formula & space group & case & theory & remark & result & experiment \\
\hline
CaBi$_{2}$SnO$_{6}$ & R3 & +0.5% uniaxial strain along [11-20] & DFT (r2SCAN) & - & static dielectric constant κ 36.9 & - \\
Mo$_{6}$RuAlC$_{4}$ & P$\bar{6}$m2 & - & DFT (r2SCAN) & - & formation energy from the elements -0.01 eV/atom & - \\
rutile ZnF2 & P42/mnm & - & PET-MAD-S 1.6 (machine-learned potential) & - & volume 11.5 Å3/atom & volume = 11.56 Å³/atom (diffraction) \\
chalcopyrite silver gallium sulfide & I$\bar{4}$2d & +3% biaxial strain in the (110) plane & DFT (LDA) & - & minimum optical phonon frequency ω$_{min}$ at the Γ point (imaginary modes negative) 39.97 1/cm & - \\
Nb$_{2}$RuCu & Fm$\bar{3}$m & - & r2SCAN+rVV10 & - & volume 15.4 Å3/atom & - \\
AsSBr & P2$_{1}$/m & - & HSE06+D3 & without LO-TO splitting & highest phonon wavenumber at q = 0 (without LO–TO splitting) 382 1/cm & - \\
La$_{2}$AlZn & Cmmm & - & DFT (PBEsol) & - & volume 25.7 Å3/atom & - \\
TiPdNiAu & I-4m2 & - & WC & - & D(E) averaged from about 0.2 eV below to about 0.2 eV above E$_{F}$ 0.408 states/eV per atom; ⟨v$_{F}$⟩ 4.351 10⁵ m/s & - \\
In$_{2}$Al$_{2}$N$_{3}$As & Cmm2 & at 3 GPa & DFT (r2SCAN) & - & computed E$_{gap}$ 0.00 eV & - \\
MgGa2Te4 & I-4 & - & SevenNet-0 (machine-learned potential) & - & single-crystal elastic constant C44 14.90 GPa; Poisson's ratio (Hill) 0.298; polycrystalline P-wave velocity 2.713 km s⁻¹; polycrystalline transverse sound velocity 1.456 km s⁻¹; elastic Debye temperature θ$_{D}$ 150.7 K & - \\
MgPb$_{4}$Se$_{3}$S$_{2}$ & Immm & - & DFT (PBEsol) & - & mean interatomic distance between selenium and its 6 nearest neighbouring atoms 2.991 Å & - \\
calcium thioaluminate & R$\bar{3}$m & +4.5% shear strain between [1-100] and [0001] & r2SCAN+D3(BJ) & - & strain energy 2.187 meV atom⁻¹; σ$_{shear}$ 0.729 GPa & - \\
Cd$_{3}$STe$_{2}$ & Imm2 & - & PET-OMAD-S (machine-learned potential) & - & minimum optical phonon frequency ω$_{min}$ at the Γ point (imaginary modes negative) 33.04 1/cm & - \\
WCo$_{3}$Al$_{2}$ & P4/mmm & - & hybrid DFT (HSE06) & - & volume 11.5 Å3/atom & - \\
Sc$_{2}$In$_{3}$N$_{5}$ & Imm2 & - & DFT (r2SCAN) & - & calculated density 5.544 g/cm^3; average nearest-neighbor distance 2.122 Å; unit-cell parameter a 3.508 Å; b-axis lattice constant 17.41 Å; unit-cell parameter c 4.948 Å; mean bond length between the In site and its 4 nearest neighbours 2.166 Å & - \\
Cd$_{3}$Sb$_{2}$S$_{4}$Te$_{2}$ & R$\bar{3}$m & - & BEEF-vdW & - & volume 26.0 Å3/atom & - \\
PdFeOTe & P4/nmm & -1.5% uniaxial strain along [110], other dimensions held & DFT (PBEsol) & - & average nearest-neighbor distance 2.307 Å; shortest Fe nearest-neighbour distance 1.920 Å; longest Fe bond length in the first coordination shell 1.920 Å & - \\
Hf2MoAg & P4/mmm & - & DFT (PBEsol) & - & volume 18.4 Å3/atom & - \\
TiMoSi$_{4}$ & P4/mmm & - & DFT (r2SCAN) & - & phonon-limited in-plane resistivity ρ$_{ab}$ at room temperature 20.42 μΩ cm; phonon resistivity ρ$_{ph}$ parallel to c at room temperature 31.68 μΩ cm; electron-phonon coupling strength λ 0.467; electronic mean free path ℓ at room temperature 8.122 nm & - \\
TiSnS$_{4}$ & P3m1 & -3% biaxial strain in the (0001) plane, other dimensions held & r2SCAN+D3(BJ) & - & strain energy 23.09 meV atom⁻¹; average in-plane normal stress (+ tensile, − compressive) -6.190 GPa & - \\
Co$_{2}$Sn$_{3}$Pb & Fmm2 & - & PET-OMat-S (machine-learned potential) & - & formation energy from the elements 0.05 eV/atom & - \\
Mg$_{2}$SO & Cmmm & +3.6% shear strain between [010] and [100] & OFR2 & - & computed E$_{gap}$ 2.39 eV & - \\
K$_{2}$Ag$_{2}$ZrS$_{4}$ & C222 & - & SCAN+rVV10 & - & formation energy from the elements -1.20 eV/atom & - \\
Ti4IrAg & P4/mmm & at 8 GPa & DFT (r2SCAN) & - & ΔV/V$_{0}$ -4.801 % & - \\